DFT results

Calculations on the Ni-Pd-Sn compound Ni2PdSn [#216] with GGA-PBE yield a D(E) averaged from about 0.2 eV below to about 0.2 eV above EF of 0.680 states/eV per atom and a ⟨vF⟩ of 5.026 10⁵ m/s.
With GGA-PBE, we obtain for CaNi4Si [P6/mmm] a volume per atom of 13.9 Å³/atom.
With PET-OMat-S (machine-learned potential), we obtain for W3SiC4 [#215] a minimum optical phonon frequency ω_min at the Γ point (imaginary modes negative) of 107.9 cm-1.
Calculations on a two-dimensional crystal of tungsten disulphide with GGA-PBE yield an E_vac − EF of 5.63 eV.
Experimentally, TiO2 (P42/mnm) has a volume of 10.41 Å³/atom (diffraction). With GGA-PBE, we obtain for cubic titania [#225] a volume per atom of 9.5 Å³/atom.
Calculations on NaLaRu2O6 [P4/mmm] with GGA-PBEsol (remark: doubtful: it includes the strain energy of another functional's geometry) yield a formation energy of -1.84 eV atom⁻¹.
With r²SCAN, we obtain for scandium tantalate [#115] (on the lattice of YTaO4) an average nearest-neighbor distance ⟨dNN⟩ of 2.033 Å and an average Sc-site bond length (4 nearest neighbors) of 2.081 Å.
Calculations on 4H-germanium with r²SCAN yield a calculated direct band gap of 0.275 eV.